Calculated properties

At the r2SCAN level, rhombohedral SrAg2PbCl6 [#148] shows a wavenumber of the lowest-lying optical phonon at the Brillouin zone centre (negative if imaginary) of 38.12 cm⁻¹, an orientationally averaged electronic relative permittivity ε_r,∞ of 3.369, a long-wavelength index of refraction (isotropic average) of 1.836 and a linear birefringence (e-ray index minus o-ray index) of 0.044.
According to r2SCAN, Cd4SnTe5 [I4/mmm] (on the lattice of Ca4SnTe5) has an average nearest-neighbour interatomic distance of 3.142 Å and a ⟨d_NN⟩ (Cd site, 6-fold coordination) of 3.190 Å.
According to r2SCAN, CsRb3H4Se4 [P1] (remark: without LO-TO splitting) has an ω_max(Γ) of 2368 cm⁻¹.
According to PBEsol, orthorhombic YCo2B2 [#70] has an atomic volume of 11.7 Å³/atom. As measured, YCo2B2 (I4/mmm) has a volume of 11.84 Å³/atom (diffraction).
At the WC level, trigonal Zr2VC3 [#164] shows an atomic volume of 11.4 Å³/atom.
At the PBEsol level, rhombohedral RbMgP3O6 [#146] shows a computed E_g of 4.00 eV.
According to PET-OMat-S (machine-learned potential), cubic KNa2P [#225] has an atomic volume of 24.0 Å³/atom.
According to TM, NbGeAs [I4mm] has a heat of formation of -0.54 eV per atom.
At the r2SCAN level, rhombohedral In4AlPSb4 [#160] (remark: without LO-TO splitting) shows an ω_max(Γ) of 330 cm⁻¹.
According to HSE06+D3, rhombohedral calcium thioaluminate [#166] (shear strain of +4.5% between the [1-100] and [0001] directions) has a computed smallest direct gap of 2.770 eV, an elastic strain energy of 1.544 meV/atom and a tangential stress of 0.509 GPa. Measurements on unstrained CaAl2S4 (Fddd) find a band gap of 4.63 eV (single crystal, 300 K, optical energy gap).
At the WC level, cubic BaSrAuBi [#216] shows a conduction-band effective mass of 0.12 m₀.
According to HSE06, orthorhombic Nb4Ru [#69] has an atomic volume of 16.9 Å³/atom.
At the PBEsol level, orthorhombic Pt3Zn5 [#65] shows a Debye characteristic temperature from elastic data of 296.8 K.
According to PBEsol, trigonal GaAlNAs [#156] (at 6 GPa) has a density of states N(E) averaged over approximately E_F ± 0.2 eV of 0.143 states/eV per atom, an unscreened plasma energy averaged over polarisation directions of 2.752 eV, an ab-plane unscreened plasma frequency of 3.002 eV, an ω_p ∥ c of 2.167 eV, a (ρλ)_avg over directions of 39.26 10⁻¹⁶ Ω m² and an in-plane ρλ product of 31.67 10⁻¹⁶ Ω m².
At the r2SCAN level, hexagonal CaCdAsH [#186] ([11-20] axis strained uniaxially by +1%) shows an elastic strain energy of 0.521 meV/atom and a σ_uniaxial (tensile > 0) of 0.826 GPa.
According to r2SCAN, rhombohedral CdAl4As4S [#160] (under biaxial strain of -0.75% in the (0001) plane) has an atomic volume of 23.0 Å³/atom.
According to vdW-DF3-opt1, orthorhombic BaIn2Se2Te2 [#66] has an atomic volume of 34.1 Å³/atom.
At the PBEsol level, monoclinic gallium(III) telluride [#9] shows an atomic volume of 30.5 Å³/atom.
According to HSE06+BSE, trigonal MgZnO2 [#164] has a refractive index at λ = 589 nm from the Bethe–Salpeter equation of 1.956.
According to PBEsol, rhombohedral InAl6N7 [#160] ([0001] axis strained uniaxially by +0.5%) (remark: without LO-TO splitting) has an ω_max(Γ) of 851 cm⁻¹.
According to PBEsol, rhombohedral RbLi2AsBr6 [#148] has a Debye characteristic temperature from elastic data of 152.1 K.
At the PBEsol level, monoclinic In3GaAs2Sb2 [#12] shows a Debye characteristic temperature from elastic data of 206.3 K.
At the HSE06 level, monoclinic SrLi2GeS2Se2 [#5] shows a computed E_g of 2.66 eV.
At the MS2 level, TaAs [Immm] (on the lattice of TaSi) shows a density of states N(E) averaged over approximately E_F ± 0.2 eV of 0.601 states/eV per atom and an average v_F of 5.045 10⁵ m/s.